Calculated properties

GGA-PBEsol gives Nb substituting for Ta in TaRe intermetallic (Cmmm) (1 in 16) (remark: doubtful: it includes the strain energy of another functional's geometry) a substitution energy of 0.1 eV. r²SCAN gives the (110) surface of Ni<sub>3</sub>Sn<sub>2</sub>Bi<sub>2</sub> intermetallic (C2/m) (11.6 Å film) (remark: doubtful: it includes the strain energy of another functional's geometry) a surface energy γ of 0.8 J/m2. GGA-PBEsol predicts that TiNi3-type ThPd<sub>3</sub> (P6<sub>3</sub>/mmc) has a cell volume per atom of 18 Å^3/atom. rSCAN predicts that a two-dimensional crystal of TaPbPCl (P3m1) (3 layers) has a mean density of states in a window of roughly ±0.2 eV centred on E<sub>F</sub> of 0.332 states/eV per atom. DFT-LDA gives the (001) surface of Zr<sub>3</sub>CN<sub>2</sub> (Immm) (9.9 Å film) an electron work function of 2.6 eV. GGA-PBEsol gives MgZnSe2 (P3m1) a cell volume per atom of 24 Å^3/atom. r²SCAN predicts that a neutral Ba self-interstitial in barium zirconium tin oxide Ba<sub>2</sub>ZrSnO<sub>6</sub> (P4/mmm) (30-atom cell, from the pure elements) (remark: doubtful) has a defect formation energy of 11.1 eV. WC gives the (110) surface of MoGeSi (I4mm) (9.3 Å film) an electron work function of 4.3 eV. r²SCAN predicts that Al substituting for Ga in YTi<sub>2</sub>Ga<sub>4</sub> intermetallic (I4/mmm) (1 in 16) has a mean density of states in a window of roughly ±0.4 eV centred on E<sub>F</sub> of 0.731 states/eV per atom. HSE06+D3(BJ) predicts that the (11-20) surface of Cd2SeTe (P3m1) (6.6 Å film) has a VBM depth below vacuum of 6.1 eV. WC gives the (100) surface of γ-MoNi<sub>3</sub> (4.2 Å film) a mean density of states in a window of roughly ±0.2 eV centred on E<sub>F</sub> of 0.886 states/eV per atom. PBEsol+D3(BJ) predicts that a two-dimensional crystal of hexagonal H<sub>2</sub>CdO<sub>2</sub> (3 layers) has a CBM effective mass of 0.28 m₀. GGA-PBE predicts that Al<sub>4</sub>PAs<sub>3</sub> (Cm) has an average distance between As and its 4 nearest neighbours of 2.474 Å. GGA-PBEsol gives beta-Sn (I41/amd) a cell volume per atom of 27 Å^3/atom. When Sn (I41/amd) is measured, the volume is 27.05 Å³/atom (diffraction). DFT-LDA gives Cu substituting for Co in Fe<sub>7</sub>Co intermetallic (Im-3m) (1 in 4) a substitution energy of 0.6 eV. SevenNet-0+D3(BJ) (machine-learned potential) predicts that Sb<sub>2</sub>AsPO<sub>8</sub> (Pm) has a G<sub>H</sub> of 18.94 GPa, an isotropic Young's modulus in the Voigt–Reuss–Hill (VRH) scheme of 48.11 GPa, a maximum zone-centre phonon frequency ω<sub>max</sub> of the modelled cell of 984.2 cm⁻¹, an energy relative to the composition-weighted average of SbAsO<sub>4</sub> and SbPO<sub>4</sub> in their P21/m forms of 4.774 meV atom⁻¹ and a VRH Poisson's ratio of 0.270. r²SCAN gives the (11-20) surface of CuPt-type InAlP<sub>2</sub> (8.1 Å film) an electron affinity (EA) of 4.0 eV. LAK gives the (100) surface of In<sub>3</sub>P<sub>2</sub>As (I-4m2) (8.5 Å film) a VBM depth below vacuum of 5.4 eV. GGA-PBE predicts that a neutral Ti-on-Al antisite (13-fold site) in Ti6Ir7Al16 (Fm-3m) (29-atom cell) has a mean density of states in a window of roughly ±0.4 eV centred on E<sub>F</sub> of 0.495 states/eV per atom. GGA-PBEsol gives the (100) surface of indium gallium phosphide In<sub>2</sub>GaP<sub>3</sub> (I-4m2) (6.1 Å film) an electron affinity (EA) of 4.8 eV. WC predicts that a neutral Al monovacancy (site 4 of 7) in Al<sub>7</sub>P<sub>6</sub>As (Cm) (42-atom cell) has a computed largest spacing between adjacent energy levels near the Fermi level of 1.052 eV and a computed energy separation between the highest filled and lowest empty states of 0.000 eV. GGA-PBEsol predicts that C substituting for N in ZrN (zirconium(III) nitride) (Cmcm) (under -1.5% of biaxial strain in the (11-20) plane, 6.25% C) has a unit-cell parameter a of 3.202 Å, a b lattice parameter of 5.400 Å, a cell length c of 5.360 Å, a mean dopant-site bond length (CN = 6) of 2.263 Å and an atomic volume change ΔΩ/Ω<sub>0</sub> of 0.285 %. PBE+D3(BJ) predicts that a neutral Ga monovacancy in indium gallium nitride In<sub>3</sub>GaN<sub>4</sub> (P3m1) (32-atom cell) has a total magnetization of the cell of 3 μ_B and a largest on-site spin moment of 0.781 μ_B. vdW-DF-cx predicts that a neutral Br vacancy in RuIrBr6 (P-31m) (24-atom cell) has a mean density of states in a window of roughly ±0.4 eV centred on E<sub>F</sub> of 0.516 states/eV per atom. revPBE+D3(BJ) predicts that neutral Mg on the Zn site in magnesium zinc oxide MgZn<sub>2</sub>O<sub>3</sub> (I-4m2) (under -2.4% of biaxial strain in the (001) plane, 30-atom cell, from the pure elements) (remark: doubtful: it includes the strain energy of another functional's geometry) has a defect formation energy of -2.3 eV. revTPSS gives PtIn2 (Fm-3m) a mean density of states in a window of roughly ±0.4 eV centred on E<sub>F</sub> of 0.372 states/eV per atom. r²SCAN gives Ga substituting for Si (site 1 of 4) in titanium platinum silicide TiPt<sub>3</sub>Si<sub>4</sub> (Pm) (1 in 16) a unit-cell parameter a of 5.551 Å, a b lattice parameter of 3.574 Å, a cell length c of 6.197 Å, a mean dopant-site bond length (CN = 8) of 2.665 Å and an atomic volume change ΔΩ/Ω<sub>0</sub> of 0.524 %. GGA-PBEsol gives the (110) surface of SiO2 (C2221) (13.0 Å film) an electron affinity (EA) of 4.8 eV. In experiments on SiO2 (amorphous), the electron affinity is 0.9 eV (298 K). GGA-PBE predicts that the (100) surface of LuInO3 (C2/m) (17.5 Å film) has an electron affinity (EA) of 4.2 eV. GGA-PBE gives Sb substituting for Te in Zn<sub>4</sub>TeS<sub>3</sub> (P-43m) (1 in 4) a unit-cell parameter a of 5.629 Å, a mean dopant-site bond length (CN = 4) of 2.549 Å and an atomic volume change ΔΩ/Ω<sub>0</sub> of -0.029 %. HSE predicts that K<sub>2</sub>ReI<sub>4</sub>Cl<sub>2</sub> (I4/mmm) has a magnetic moment of 0.3 Bohr magnetons per atom. GGA-PBEsol predicts that the (010) surface of In3Al2NAs4 (R3m) (4.0 Å film) has a surface energy γ of 0.5 J/m2.